{"formula": "KYS2", "sg": "R-3m", "case": "+1.5% biaxial strain in the (0001) plane", "xc": "PW91", "computed band gap [eV]": 2.43, "experiment": "KYS2 (R-3m): band gap 4.01 eV (doped, band edge in photoluminescence excitation)"}